Simulation summary

r²SCAN+rVV10 run on RaSb2F12 in C2, monoclinic finished: calculated band gap = 5.9 eV
HSE run on Cu2ZnGe0.5Sn0.5S4 in I-42m, random alloy finished: calculated band gap = 1.4 eV; vs expt.: undoped Cu2ZnGe0.5Sn0.5S4 (alloy, I-4): band gap 1.94 eV (UV-vis diffuse reflectance)
r²SCAN+U run on Sr2CoOsO6 in P-1, triclinic finished: calculated band gap = 0.0 eV
HSE run on Bi2Te1.133Se1.867 in R-3m, rhombohedral, random mixed crystal finished: calculated band gap = 0.8 eV
r²SCAN run on C15 uranium dialuminide finished: calculated band gap = 0.0 eV; vs expt.: band gap 0 eV (a metal, no gap)
HSE run on Si0.933Nb0.067C in F-43m, random alloy finished: calculated band gap = 0.5 eV
HSE run on Mg0.5Ca0.5CN2 in R-3m, rhombohedral, random mixed crystal finished: calculated band gap = 5.0 eV
HSE run on Zn0.625Mg0.375GeAs2 in I-42d, tetragonal, random mixed crystal finished: calculated band gap = 1.2 eV
HSE run on La3Ir0.125Ta0.875O7 in Cmcm, random alloy (remark: The cell didn't keep the structure that is given, since the atoms of one kind of site moved 0.14 Å together, so its values are those of a distorted form) finished: calculated band gap = 1.9 eV
r²SCAN run on Heusler Pd2MnGe finished: calculated band gap = 0.0 eV
HSE run on Cd0.939Pb0.061Te in F-43m, cubic, random mixed crystal finished: calculated band gap = 1.4 eV
HSE run on Co0.75Zn0.25TiO3 in R-3, rhombohedral, random mixed crystal finished: calculated band gap = 3.7 eV
HSE run on BN0.969P0.031 in F-43m, cubic, random mixed crystal finished: calculated band gap = 5.2 eV
HSE run on Zn0.75Sn0.25O in P63mc, random alloy (remark: The cell didn't keep the structure that is given, since its atoms moved up to 1.8 Å from their sites, so its values are those of a distorted form) finished: calculated band gap = 1.8 eV
r²SCAN run on 15R-zinc monosulfide finished: calculated band gap = 2.8 eV; vs expt.: ZnS (phase not stated): band gap 3.66 eV (direct, bulk)
r²SCAN+rVV10 run on BaSr3Ni in Pmn21 finished: calculated band gap = 0.0 eV
HSE run on GdV0.25Ga0.75O3 in Pnma, orthorhombic, random mixed crystal finished: calculated band gap = 3.0 eV
HSE run on Sn0.758Ti0.242Se2 in P-3m1, trigonal, random mixed crystal finished: calculated band gap = 0.8 eV
HSE run on Y0.75Bi0.25F3 in Pnma, orthorhombic, random mixed crystal finished: calculated band gap = 7.2 eV
HSE run on PtSe0.486S1.514 in P-3m1, trigonal, random mixed crystal finished: calculated band gap = 0.9 eV
HSE run on V0.75Ti0.25O2 in Pnma, orthorhombic, random mixed crystal finished: calculated band gap = 2.5 eV
HSE run on Cd0.875Zn0.125GeAs2 in I-42d, tetragonal, random mixed crystal finished: calculated band gap = 0.6 eV
r²SCAN run on Cu2O3 (copper sesquioxide) in R-3c, rhombohedral finished: calculated band gap = 0.7 eV
r²SCAN run on TiTaC2 in P4/mmm, tetragonal finished: calculated band gap = 0.0 eV